Benchmark for Gd(SO4)(OH) (P21/c)

### Volume
| source | value | notes |
|---|---|---|
| experiment | 10.84 Å³/atom | 100 K, diffraction |
| r2SCAN | 10.97 Å³/atom | calculated |